First-principles data

1. monoclinic LuScSe2O6F2 (space group Pm): DFT (r2SCAN) (remark: doubtful: the cell and its end members may not have kept one structure) enthalpy of mixing ΔH_mix from the P21/m end members ScSeO3F and LuSeO3F 12.13 meV atom⁻¹
2. trigonal Sn2GeS3Se3 (space group P3m1): PET-OMat-S+D3(BJ) (machine-learned potential) V/N 23 Å^3/atom
3. monoclinic Na2TlInBr4 (space group P2/m): DFT-LDA (remark: doubtful: it includes the strain energy of another functional's geometry) formation enthalpy -1.3 eV per atom
4. hexagonal NiCo2SiGe (space group P-6m2), under an applied pressure of 12 GPa: DFT (r2SCAN) N(E) within ~0.2 eV of E_F 0.804 states/eV per atom, direction-averaged Drude plasma frequency 4.321 eV, intraband plasma energy for polarisation parallel to the basal plane 4.702 eV, Drude plasma energy ħω_p along the c axis 3.435 eV, orientation-averaged ρλ product 10.48 10⁻¹⁶ Ω m², ρλ figure of merit for basal-plane transport 9.267 10⁻¹⁶ Ω m²
5. trigonal MgZn3Se4 (space group P3m1): GW (G₀W₀@r²SCAN) calculated VBM–CBM gap 2.9 eV
6. half-Heusler TiIrAs, under an applied pressure of 8 GPa: DFT (r2SCAN) V/N 16 Å^3/atom
7. NiAs-type aluminium arsenide, [0001] axis strained uniaxially by +2%: DFT (PBEsol) wavenumber of the lowest-lying optical phonon at the Brillouin zone centre (negative if imaginary) 143.5 cm⁻¹
8. hexagonal aluminium diboride (space group P6/mmm): DFT-LDA V/N 8 Å^3/atom
9. tetragonal Li2MgCdAs2 (space group P-4m2): DFT (PBEsol) wavenumber of the lowest-lying optical phonon at the Brillouin zone centre (negative if imaginary) 81.89 cm⁻¹
10. orthorhombic potassium calcium triiodide (space group Cmcm): DFT (r2SCAN) V/N 41 Å^3/atom
11. tetragonal lead monoselenide (space group I4/mmm): BEEF-vdW maximum zone-centre phonon frequency ω_max of the modelled cell 124.5 cm⁻¹
12. monoclinic Cu2CdSiTe3Se (space group Cm): DFT (PBEsol) shear modulus (VRH average) 23.52 GPa, E_Hill 62.28 GPa, Hill-averaged Poisson ratio 0.324, longitudinal sound velocity v_l (polycrystalline) 3.928 km s⁻¹, S-wave velocity of the polycrystalline material 2.004 km s⁻¹
13. trigonal NiRhAl2 (space group P3m1): DFT (r2SCAN) V/N 14 Å^3/atom
14. cubic MoNb (space group Fd-3m): PET-OMAD-S (machine-learned potential) longitudinal sound velocity v_l (polycrystalline) 5.412 km s⁻¹, S-wave velocity of the polycrystalline material 2.489 km s⁻¹, elastic-constant Debye temperature T_D 329.4 K [measured: Nb0.5Mo0.5 (alloy, bcc, Im-3m): Debye temperature 380 K (calorimetric)]
15. rhombohedral germanium carbide (space group R-3m): PET-OMat-S (machine-learned potential) direction-averaged lattice contribution to the thermal conductivity at 300 K 144.7 W/mK, lattice thermal conductivity perpendicular to the c axis at 300 K 158.5 W/mK, κ_ph ∥ c at 300 K 117.2 W/mK, average κ_L at 300 K (isotopically pure) 236.3 W/mK
16. tetragonal CaNiPN (space group P4/nmm): HSE03 wavenumber of the lowest-lying optical phonon at the Brillouin zone centre (negative if imaginary) 159.2 cm⁻¹
17. wurtzite ZnTe (space group P63mc): HISS calculated VBM–CBM gap 2.6 eV [measured: ZnTe (P63mc): band gap 2.3 eV (nanostructure, micro-photoluminescence of single nanowires at room temperature)]
18. Cs2KOI (space group P4/mmm): AM05 calculated lowest direct band-gap energy E_dir 0.619 eV
19. tetragonal Ti4Cu (space group I4/mmm): DFT (r2SCAN) ρ_0λ along c 14.30 10⁻¹⁶ Ω m²
20. monoclinic PbSiO4 (space group P2/c): DFT (r2SCAN) calculated VBM–CBM gap 1.2 eV
21. CaYAgSSe2 (space group Cmcm): DFT-LDA calculated lowest direct band-gap energy E_dir 1.640 eV
22. tetragonal CuRh3 (space group I4/mmm): optPBE-vdW (remark: without LO-TO splitting) ω_max(Γ) 237 cm⁻¹
23. Fe3Ir4Ga (space group P4/mmm): DFT (PBEsol) wavenumber of the lowest-lying optical phonon at the Brillouin zone centre (negative if imaginary) 75.58 cm⁻¹
24. rhombohedral Na4SrP2 (space group R-3m): DFT (r2SCAN) (remark: without LO-TO splitting) ω_max(Γ) 263 cm⁻¹
25. CsScGeBr6 (space group P312): DFT (PBEsol) V/N 38 Å^3/atom
26. rhombohedral Si5CGe4 (space group R3m), -3% [0001] uniaxial strain, lateral dimensions fixed: DFT (PBEsol) wavenumber of the lowest-lying optical phonon at the Brillouin zone centre (negative if imaginary) 55.61 cm⁻¹
27. ScGaAlN3 (space group Imm2): SCAN+rVV10 hole effective mass m_h* harmonically averaged over directions 0.508 m0
28. tetragonal Rb4KAgTe2H2 (space group I4/mmm): vdW-DF2 incompressibility 16 GPa
29. trigonal SrCaHg2Sn2 (space group P3m1): HSE12s elastic stiffness c33 53.14 GPa, elastic stiffness c44 36.31 GPa, Hill-averaged Poisson ratio 0.226, longitudinal sound velocity v_l (polycrystalline) 3.277 km s⁻¹, S-wave velocity of the polycrystalline material 1.950 km s⁻¹, elastic-constant Debye temperature T_D 211.9 K
30. tetragonal WRu (space group P42/mmc): DFT (r2SCAN) calculated density 15.72 g/cm3, mean nearest-neighbour distance 2.525 Å, unit cell dimension a 4.970 Å, c-axis lattice parameter 4.873 Å, ⟨d⟩ from the Ru site to its 14 NNs 2.866 Å
31. tetragonal HfRuCuSi2 (space group I-4m2): hybrid DFT (HSE06) wavenumber of the lowest-lying optical phonon at the Brillouin zone centre (negative if imaginary) 116.0 cm⁻¹
32. rhombohedral discandium trisulfide (space group R-3c), (11-20) in-plane biaxial strain of +1.6%, no out-of-plane cell relaxation: AM05 calculated VBM–CBM gap 1.5 eV [measured: unstrained Sc2S3 (Fddd): band gap 2.53 eV (powder, diffuse reflection spectroscopy)]